compound	symmetry	case	theory	result	observed
anatase TiO2	-	-3% (001) biaxial strain	DFT-PBEsol	lattice constant a 3.660 Å; c-axis length 10.05 Å; crystal density 3.939 g/cm3; average nearest-neighbor distance 1.895 Å; shortest O–neighbor distance in the first coordination shell 1.895 Å; longest O–neighbour distance in the first coordination sphere 2.023 Å	unstrained TiO2 (anatase, I41/amd): a = 3.784, c = 9.515 Å, density = 3.9 g/cm³
monoclinic Si5C3	Pm	3 GPa	DFT-r2SCAN	lattice constant a 4.963 Å; b-axis lattice constant 2.744 Å; c-axis length 6.887 Å; crystal density 3.204 g/cm3; average nearest-neighbor distance 1.841 Å; shortest Si–neighbor distance in the first coordination shell 1.836 Å	-
antifluorite Mg2Pb	-	-	DFT-PBEsol	lattice constant a 6.827 Å; crystal density 5.339 g/cm3; average nearest-neighbor distance 2.956 Å	a = 6.836 Å (antifluorite, 298 K), density = 5.1 g/cm³ (antifluorite)
cubic Li2NiIn	P-43m	-	DFT-PBE	lattice constant a 6.262 Å	-